formula & space group & case & theory & remark & result & expt. \\
\hline
strontium disilicide (SrSi$_2$) & - & (11$\bar{2}$0)-cut slab, approximately 10 Å thick & DFT-PBEsol & doubtful & density of states within about 0.2 eV of the Fermi level 0.263 states/eV per atom & - \\
GeSiO4 & P21/c & - & PBE+D3 & - & calculated smallest direct gap 2.673 eV & - \\
Ga2PSb & P3m1 & (11-20) surface, 8.1 Å film & DFT-PBE & doubtful: it includes the strain energy of another functional's geometry & surface energy 0.35 J/m² & - \\
ordered InP$_{0.6}$As$_{0.4}$ & Cm & neutral missing indium atom (VIn) (site 3 of 5), cell size N$_{atoms}$ = 30 & hybrid DFT (HSE06) & doubtful: the step to a band edge, which was taken from another method's bands, may not hold here & calculated gap between filled and empty levels 0.000 eV & - \\
cubic SZO & - & - & DFT-PBE & - & shear modulus (Hill average) 91.03 GPa; Young's modulus (Hill average) 228.1 GPa; elastic constant C11 313.9 GPa; elastic constant C12 73.56 GPa; elastic constant C44 75.51 GPa; Poisson's ratio (Hill average) 0.253 & SrZrO3 (Pnma): Poisson's ratio 0.25; SrZrO3 (perovskite, Pnma): Young's modulus 170 GPa \\
zirconium dioxide (ZrO$_2$) & Ccce & yttrium substitutional on zirconium (YZr), biaxial ε$_∥$ = +2% on (110), doping level 1/8 & PET-OMat-S (machine-learned potential) & doubtful & substitution energy 2.06 eV & - \\
CoAl & - & (110) film, about 8 Å thick, with Pt for the outermost Al & DFT-PBEsol & - & work function 5.34 eV & - \\
SnSeTe & - & two-dimensional structure & DFT-PBE & doubtful & work function 5.01 eV & - \\
Ga$_4$TeSe$_2$S & P3m1 & germanium substitutional on gallium (GeGa) (site 1 of 4), substitution level 1/16 & PBE+D3(BJ) & - & lattice constant a 3.833 Å; lattice constant c 15.88 Å; mean distance from the doped site to its 4 nearest neighbours 2.551 Å; change in volume per atom 0.634 % & - \\
FeNiB$_2$ & Pmn2$_1$ & (010)-oriented surface, 10.2 Å thick film & PET-OMat-S (machine-learned potential) & - & surface energy 2.10 J/m² & - \\
PdCuSi$_2$Ge$_2$ & R3m & - & PET-OMat-S (machine-learned potential) & - & volume 16.8 Å³ per atom & - \\
beta-GaAlO3 & C2/m & Mg substituting for Ga, 25% Mg & r2SCAN0 & - & calculated gap between filled and empty levels 0.000 eV; net spin moment of the cell 0.998 μB; largest spin moment on one atom 0.216 μB & - \\
FeIn2S4 & I41/amd & - & DFT (LDA) & - & density of states within about 0.4 eV of the Fermi level 0.404 states/eV per atom; spin polarisation near the Fermi level -84.81 %; largest spin moment on one atom 3.158 μB & - \\
Co$_2$NiSi$_6$ & Immm & (100)-oriented surface, 3.8 Å thick film & DFT-PBE & - & density of states within about 0.2 eV of the Fermi level 0.524 states/eV per atom & - \\
Ir2SbAsS2 & P21 & (001) surface, 11.8 Å film & PET-MAD-S 1.6 (machine-learned potential) & - & surface energy 1.26 J/m² & - \\
CdZn2O3 & P63mc & neutral Zn vacancy (site 1 of 2), 48-atom cell, from the pure elements & DFT-PBEsol & - & defect formation energy 5.38 eV & - \\
SrPd$_2$As$_2$ & P4/nmm & (100)-oriented surface, 9.0 Å thick film & DFT-PBE & - & surface energy 0.70 J/m² & - \\
NaYbS$_2$ & R$\bar{3}$m & (11$\bar{2}$0)-oriented surface, 3.9 Å thick film & HSEsol & 4f levels left out & calculated band gap 4.01 eV & bulk NaYbS2 (R-3m): band gap 2.7 eV (optical absorption) \\
Co$_2$SbAsS$_2$ & P2$_1$ & - & DFT-PBEsol & doubtful & mean electron mass 3.91 electron masses & - \\
Mo2As2O & R-3m & (0001) surface, 12.6 Å film & DFT-PBEsol & - & work function 4.80 eV & - \\
ordered W$_{0.6}$Mo$_{0.4}$Si$_2$ & Fmmm & - & MACE-MPA-0 (machine-learned potential) & - & lowest optical phonon at the zone centre (negative if imaginary) 98.26 cm⁻¹ & - \\
CuPt-ordered In$_{0.5}$Al$_{0.5}$P & - & (11$\bar{2}$0)-oriented surface, 6.1 Å thick film & DFT-PBE & - & electron affinity 4.79 eV & - \\
BaZnPF & P4/nmm & (100)-oriented surface, 4.2 Å thick film & DFT (r2SCAN) & - & ionization potential 4.21 eV & - \\
InN & F-43m & (110) surface, 5.3 Å film & DFT-PBEsol & - & surface energy 1.50 J/m² & - \\
chalcopyrite magnesium silicon arsenide & I$\bar{4}$2d & (110)-oriented surface, 6.3 Å thick film & DFT-PBEsol & - & surface energy 0.72 J/m² & - \\
YSc2Al3N6 & C2/m & neutral N vacancy (site 2 of 2), 36-atom cell, from the pure elements & SevenNet-0 (machine-learned potential) & - & defect formation energy 3.42 eV & - \\
In$_2$AlGa$_5$As$_8$ & Cm & - & DFT-PBEsol & - & energy of mixing from InGa3As4 and InAl3As4 in the Amm2 structure 0.821 meV/atom & - \\
alpha-NaHg & - & (001)-oriented surface, 5.4 Å thick film & DFT (r2SCAN) & doubtful: it includes the strain energy of another functional's geometry & surface energy 0.30 J/m² & - \\
FeS & - & Bi substituting for Fe in a sheet, 25% Bi & DFT-PBE & doubtful & height between the outermost atoms 3.348 Å; mean distance from the doped site to its 4 nearest neighbours 2.746 Å; change in area per atom 17.36 % & - \\
PdNiSi2 & Pmc21 & - & DFT-PBE & doubtful: it includes the strain energy of another functional's geometry & energy of formation -0.49 eV per atom & - \\
HfZrMo$_3$W & R3m & - & optB88-vdW & doubtful: it includes the strain energy of another functional's geometry & energy of formation -0.15 eV per atom & - \\
In & Im-3m & (111) surface, 4.3 Å film & DFT-PBEsol & - & surface energy 0.57 J/m² & In (I4/mmm): mean surface energy 0.63 J/m² (generally measured just below melting point) \\